Calculated properties

compound; space group; case; expt.; theory; remark; result
monoclinic Ag₂PdSn; No. 11; -; -; PBEsol; -; calculated band gap 0.0 eV
tetragonal Ca₂LiGe₃Al₄; No. 115; -; -; r2SCAN; -; "volumetric mass density 3.438 g/cm3; avg. NN distance r_NN 2.724 Å; lattice parameter a 4.157 Å; c lattice constant 11.54 Å; d_avg (Ge site to first-shell neighbours) 2.615 Å"
tetragonal Hf₆RuRh; No. 139; -; -; PET-OMat-S (machine-learned potential); -; formation energy per atom -0.4 eV/atom
Ba3Zn2O5; Immm; -; -; HSE06; -; calculated band gap 1.5 eV
tetragonal germanium disulfide; No. 122; +2% biaxial strain in the (100) plane; unstrained GeS2 (I-42d): volume = 22.88 Å³/atom (diffraction); MACE-MPA-0 (machine-learned potential); -; volume 26 A^3/atom
hexagonal VCo₇; No. 187; -; -; r2SCAN; doubtful; "near-Fermi-level density of states (DOS, window half-width ≈ 0.2 eV) 0.791 states/eV per atom; spin polarisation in the vicinity of the Fermi level -62.42 %; Voigt–Reuss–Hill shear modulus 94.37 GPa; isotropic Young's modulus in the Voigt–Reuss–Hill (VRH) scheme 246.7 GPa; elastic stiffness constant C11 342.9 GPa; elastic stiffness constant C12 188.3 GPa"
tetragonal Ca₂ScCu₄Ge₃; No. 115; -; -; PBEsol; -; wavenumber of the lowest-lying optical phonon at the Brillouin zone centre (negative if imaginary) 66.22 cm^-1
orthorhombic Nb₄Mn₄As₇; No. 42; -; -; PBE; -; volume 15 A^3/atom
trigonal Sc₆Sn₂O; No. 164; -; -; BEEF-vdW; -; near-Fermi-level density of states (DOS, window half-width ≈ 0.2 eV) 1.278 states/eV per atom
Fe2ZnAl; I4/mmm; spins ferromagnetic; -; r2SCAN; -; "lattice parameter a 3.579 Å; c lattice constant 15.83 Å; volumetric mass density 6.685 g/cm3; avg. NN distance r_NN 2.531 Å"
bromoform (CHBr₃); No. 173; -; -; r2SCAN+D3(BJ); -; wavenumber of the lowest-lying optical phonon at the Brillouin zone centre (negative if imaginary) 34.29 cm^-1
rhombohedral Sb₄MnSe₈; No. 166; +2.4% biaxial strain in the (0001) plane, other dimensions held; -; HSE06; doubtful: the run may have ended in a false, metastable or unconverged electronic or spin state; magnetic moment per atom 0.3 μB/atom
trigonal Sr₂SH₂; No. 164; -; -; r2SCAN; -; "hole effective mass (harmonic mean over directions) 0.580 m₀; median optical transition energy E_med 7.095 eV"
tetragonal lithium barium orthosilicate; No. 121; +2% biaxial strain in the (100) plane; unstrained Li2BaSiO4 (P63cm): volume = 12.55 Å³/atom (298 K, diffraction); r2SCAN; -; volume 13 A^3/atom
tetragonal CdPt₅Pd₂; No. 139; +5.4% shear strain between [001] and [100]; -; MACE-MPA-0 (machine-learned potential); -; τ 4.537 GPa
rhombohedral BaBi₂Ga₂O₇; No. 155; -; -; MACE-MPA-0 (machine-learned potential); -; formation energy per atom -1.9 eV/atom
InGaAl4Sb4P2; Cm; on the lattice of InGaAl4Sb4As2; -; PBEsol; -; calculated band gap 0.0 eV
orthorhombic TaV₂; No. 65; -; -; r2SCAN; -; near-Fermi-level density of states (DOS, window half-width ≈ 0.2 eV) 1.506 states/eV per atom
rhombohedral RbAmO₂F₂; No. 166; -; -; r2SCAN; doubtful: the cells may be in different spin or electronic states, so their differences needn't come from the stated change; calculated band gap 0.3 eV
tetragonal Pb₂CdSnS₄; No. 139; -; -; WC; doubtful: it includes the strain energy of another functional's geometry; energy difference ΔE with respect to the P4mm ordered configuration -2.447 meV atom⁻¹
trigonal In₂Al₄N₅Sb; No. 156; -; -; MACE-MPA-0 (machine-learned potential); without LO-TO splitting; top zone-centre optical mode 771 cm^-1
MnSbS2Br; C2/m; -3% biaxial strain in the (001) plane, other dimensions held; -; PBEsol; -; "largest single-site spin moment (m_max) 4.272 μB; strain-induced change in total energy 16.45 meV atom⁻¹; mean in-plane stress σ_∥ (positive = tensile) -4.201 GPa"
rhombohedral Zr₄VB₃N₂; No. 166; -; -; PBEsol; -; near-Fermi-level density of states (DOS, window half-width ≈ 0.2 eV) 0.280 states/eV per atom
trigonal Zr₃Pd₄In₂; No. 164; -; -; MS1; -; near-Fermi-level density of states (DOS, window half-width ≈ 0.2 eV) 0.515 states/eV per atom
MgV2O2F8; C2/m; +2% biaxial strain in the (001) plane; -; HSE06+D3; -; "calculated minimum direct energy gap 5.488 eV; strain-induced change in total energy 2.266 meV atom⁻¹; mean in-plane stress σ_∥ (positive = tensile) 1.556 GPa"
triclinic PdS₂Br₆; No. 2; on the lattice of PdSe2Br6; -; HSEsol; doubtful; hole effective mass (harmonic mean over directions) 1.258 m₀
trigonal InAl₂N₂As; No. 156; -; -; vdW-DF2; -; formation energy per atom -0.8 eV/atom
orthorhombic TiCoRhSi; No. 65; at 2.5 GPa; -; r2SCAN; -; "lattice parameter a 5.473 Å; unit-cell edge length b 6.668 Å; c lattice constant 10.94 Å; volumetric mass density 7.916 g/cm3; avg. NN distance r_NN 2.540 Å; shortest Si–neighbor distance in the first coordination shell 2.521 Å"
tetragonal GdAgOSe; No. 129; +3% biaxial strain in the (001) plane; -; r2SCAN; -; "largest single-site spin moment (m_max) 6.754 μB; strain-induced change in total energy 15.57 meV atom⁻¹; mean in-plane stress σ_∥ (positive = tensile) 4.318 GPa"
tetragonal Al₄Co₅; No. 139; -; -; GAM; -; formation energy per atom -0.3 eV/atom
monoclinic Al₆NP₃As₂; No. 6; -; -; HSE06; doubtful: it includes the strain energy of another functional's geometry; formation energy per atom -0.7 eV/atom
orthorhombic Ta₅CoRu₅Pt; No. 44; +6.75% shear strain between [010] and [001]; -; r2SCAN+SOC; -; calculated band gap 0.0 eV